Compound & Symmetry & System & Functional & Remark & Result & experimental value \\
\hline
Ti2In & Cmcm & (001) biaxial strain, ε = -1.5% & PBEsol & - & average volume per atom 18 Å³/atom & - \\
Y2ZrN3 & P-3m1 & - & r2SCAN+SOC & - & average volume per atom 14 Å³/atom & - \\
silver aluminum diselenide (AgAlSe2) & P-4m2 & - & PBEsol+D3(BJ) & - & average volume per atom 23 Å³/atom & AgAlSe2 (I-42d): volume 23.83 Å³/atom (diffraction) \\
Mo2WMn6Pt3 & C2/m & - & r²SCAN & doubtful: it includes the strain energy of another functional's geometry & enthalpy of mixing ΔH_mix from the P4/mmm end members MoMn2Pt and WMn2Pt 0.457 meV atom⁻¹ & - \\
digallium tritelluride (Ga2Te3) & Cc & - & PET-OMAD-S (machine-learned potential) & without LO-TO splitting & highest Γ-point phonon frequency 232 cm⁻¹ & - \\
ZrSnO4 & P212121 & - & r²SCAN & - & average volume per atom 11 Å³/atom & - \\
Cd3Zn4Se7 & R3m & - & Stillinger-Weber (force field) & - & stiffness matrix element C44 24.26 GPa; ν (Hill average) 0.289; polycrystalline longitudinal elastic wave velocity vl 4.279 km s⁻¹; aggregate shear-wave velocity VS 2.329 km s⁻¹; θD^el 265.4 K & - \\
tetradymite-type Bi2Te2Se & - & - & optB86b-vdW & - & average volume per atom 33 Å³/atom & - \\
Ru2GeSn & P4/mmm & - & r²SCAN & - & formation enthalpy -0.1 eV per atom & - \\
RhNiZn2 & Fm-3m & - & HSE12 & - & electronic DOS in a window of about ±0.2 eV centered on the Fermi energy 0.230 states/eV per atom; ⟨vF⟩ 7.924 10⁵ m/s & - \\
Ba2AuO2F & R-3m & - & HSE06 & - & calculated minimum vertical band gap 3.614 eV; Voigt–Reuss–Hill shear modulus 11.88 GPa; Young's modulus E in the Hill approximation 32.85 GPa; stiffness matrix element C11 75.07 GPa; stiffness matrix element C12 52.49 GPa; stiffness matrix element C13 34.11 GPa & - \\
W2CuGa & Pmmm & - & r²SCAN & - & electronic DOS in a window of about ±0.2 eV centered on the Fermi energy 0.460 states/eV per atom; direction-averaged Drude plasma frequency 6.127 eV; mean ρ0 × λ over crystal directions 9.330 10⁻¹⁶ Ω m² & - \\
CdHgTe2 & Pmm2 & - & Stillinger-Weber (force field) & - & lowest optical phonon frequency at Γ (imaginary shown as negative) 27.87 cm⁻¹ & - \\
Al5P4As & I-4m2 & at a pressure of 4 GPa & r²SCAN & - & average volume per atom 20 Å³/atom & - \\
Lu2SbTe & R3m & - & HSE06 & - & electronic DOS in a window of about ±0.2 eV centered on the Fermi energy 0.494 states/eV per atom; ⟨vF⟩ 4.215 10⁵ m/s & - \\
ReIr5 & Cmmm & (001) biaxial strain, ε = +1.5% & HSE06 & - & lowest optical phonon frequency at Γ (imaginary shown as negative) 66.51 cm⁻¹ & - \\